{"formula": "weberite-type Ag2NiAlF7", "xc": "PBE+U", "volume [Å3/atom]": 13.1}
{"formula": "AuCuSn2", "sg": "P3m1", "xc": "DFT (PBEsol)", "average DOS within approximately ±0.4 eV of the Fermi level [states/eV per atom]": 0.337}
{"formula": "GaAlB2N4", "sg": "Cm, monoclinic", "case": "-2% biaxial strain in the (100) plane", "xc": "r2SCAN+D3(BJ)", "CBM effective mass [m₀]": 0.67}
{"formula": "CsRbCl2", "sg": "P4/mmm, tetragonal", "xc": "SevenNet-l3i5+D3(BJ) (machine-learned potential)", "formation energy [eV/atom]": -2.08}
{"formula": "Th2Zn", "sg": "I4/mcm", "expt.": "volume 27.15 Å³/atom (diffraction)", "xc": "r2SCAN meta-GGA", "volume [Å3/atom]": 26.9}
{"formula": "gamma-Na2Ti3Cl8", "xc": "DFT (PBEsol)", "calculated bandgap [eV]": 0.41}
{"formula": "NaGaSSe", "case": "two-dimensional structure", "xc": "DFT (PBE)", "remark": "without LO-TO splitting", "highest Γ-point phonon frequency [cm-1]": 216}
{"formula": "B3P2As", "sg": "I-4m2, tetragonal", "case": "-1% uniaxial strain along [100]", "xc": "r2SCAN meta-GGA", "remark": "doubtful", "CBM effective mass [m₀]": 0.32}
{"formula": "InSe", "sg": "I4/mcm, tetragonal", "case": "on the lattice of InTe", "expt.": "unstrained InSe (gamma (layered), R3m): highest zone-centre phonon 227 cm⁻¹ (Raman)", "xc": "DFT (PBEsol)", "remark": "without LO-TO splitting", "highest Γ-point phonon frequency [cm-1]": 213}
{"formula": "BeCe2As2Te", "sg": "P-6m2, hexagonal", "case": "at 4.5 GPa", "xc": "DFT (PBEsol)", "volume [Å3/atom]": 28.1}
{"formula": "TiSi4C5", "sg": "R3m, rhombohedral", "case": "+2% biaxial strain in the (0001) plane", "xc": "DFT (PBEsol)", "direction-averaged hole mass mh (harmonic mean) [m₀]": 0.804, "E_strained − E_unstrained [meV/atom]": 13.28, "average of the two in-plane principal stresses (tension taken as positive) [GPa]": 9.495}
{"formula": "Ga5AlN6", "sg": "Cm, monoclinic", "xc": "HSE06@PBE", "calculated bandgap [eV]": 3.31}
{"formula": "Cr3SiO8", "sg": "Pmmm, orthorhombic", "xc": "PET-OMat-S (machine-learned potential)", "remark": "without LO-TO splitting", "highest Γ-point phonon frequency [cm-1]": 743}
{"formula": "Ta4Ag", "sg": "I4/mmm, tetragonal", "xc": "SevenNet-l3i5 (machine-learned potential)", "remark": "doubtful: it relaxed to a cell whose proportions differ from the given one's by over 8%", "frequency of the lowest Γ-point optical mode (negative values denote imaginary frequencies) [cm-1]": 76.46}
{"formula": "ZrTiGe2Si2", "sg": "F222", "case": "+1.5% biaxial strain in the (001) plane", "xc": "DFT (PBEsol)", "average DOS within approximately ±0.2 eV of the Fermi level [states/eV per atom]": 0.360, "E_strained − E_unstrained [meV/atom]": 6.364, "average of the two in-plane principal stresses (tension taken as positive) [GPa]": 4.044}
{"formula": "GeSi3", "sg": "P-4m2, tetragonal", "case": "+2% biaxial strain in the (100) plane, other dimensions held", "xc": "PET-MAD-S 1.6 (machine-learned potential)", "frequency of the lowest Γ-point optical mode (negative values denote imaginary frequencies) [cm-1]": 142.8}
{"formula": "Mg4PbP2Bi2", "sg": "P4/mmm", "xc": "r2SCAN meta-GGA", "formation energy [eV/atom]": -0.26}
{"formula": "hexagonal-diamond Ge", "sg": "P63/mmc", "expt.": "Ge (diamond, Fd-3m): bulk modulus 75 GPa (300 K)", "xc": "PET-OMAD-S (machine-learned potential)", "compression modulus [GPa]": 60}
{"formula": "GaBAsSb", "sg": "R3m, rhombohedral", "xc": "DFT (PBE)", "mass per unit volume [g cm⁻³]": 5.455, "average nearest-neighbor distance ⟨dNN⟩ [Å]": 2.246, "cell length a [Å]": 3.889, "cell parameter along the c axis [Å]": 19.33, "average distance from the B site to its 4 nearest neighbors [Å]": 2.295}
{"formula": "TaMoCo6", "sg": "P4/mmm, tetragonal", "xc": "PET-OMat-S (machine-learned potential)", "VRH shear modulus G [GPa]": 120.3, "E_Hill [GPa]": 305.6, "single-crystal elastic constant C11 [GPa]": 404.6, "single-crystal elastic constant C12 [GPa]": 87.22, "single-crystal elastic constant C13 [GPa]": 171.2, "single-crystal elastic constant C33 [GPa]": 325.7}
{"formula": "NiAg", "sg": "R-3m, rhombohedral", "xc": "DFT (PBEsol)", "mass per unit volume [g cm⁻³]": 10.19, "average nearest-neighbor distance ⟨dNN⟩ [Å]": 2.662, "cell length a [Å]": 2.693, "cell parameter along the c axis [Å]": 12.96, "average distance from the Ag site to its 12 nearest neighbors [Å]": 2.677}
{"formula": "Sn7Ge3Si2", "sg": "P3m1, trigonal", "case": "-1.6% uniaxial strain along [1-100]", "xc": "DFT (PBE)", "cell length a [Å]": 4.368, "cell parameter along the c axis [Å]": 21.75, "mass per unit volume [g cm⁻³]": 5.048, "average nearest-neighbor distance ⟨dNN⟩ [Å]": 2.627, "shortest bond length from Ge to its first coordination sphere [Å]": 2.499, "distance from germanium to the furthest atom in its first coordination sphere [Å]": 2.700}
{"formula": "Mg6ZnS7", "sg": "R-3m", "case": "+1% uniaxial strain along [0001]", "xc": "DFT (PBEsol)", "CBM effective mass [m₀]": 0.40}
{"formula": "Sn3HfTi2O9", "sg": "P4mm", "xc": "r2SCAN meta-GGA", "CBM effective mass [m₀]": 1.17}